Simulation summary

| Compound | Space group | Method | Compression modulus [GPa] | experimental value |
|---|---|---|---|---|
| WS2 | #205 | DFT-LDA | 175 | WS2 (P63/mmc): bulk modulus 61 GPa |
| GeHfO4 | #216 | DFT (PBE) | 97 | GeHfO4 (I41/a): bulk modulus 242 GPa (high-pressure angle-dispersive powder X-ray diffraction) |
| RuCoNiSi6 | #107 | PET-OMat-S (machine-learned potential) | 149 | - |
| CoAuSn8 | #21 | DFT (PBE) | 55 | - |